Formula & Space group & Method & Remark & Formation energy [eV/atom] & measured \\
\hline
ilmenite CoO3Ti & - & PBE & - & -2.08 & formation enthalpy -1208 kJ/mol (298 K, Kubaschewski's thermochemical tables) \\
orthorhombic tungsten molybdenum silicide W2MoSi6 & C222 & LDA & doubtful: it includes the strain energy of another functional's geometry & -0.43 & - \\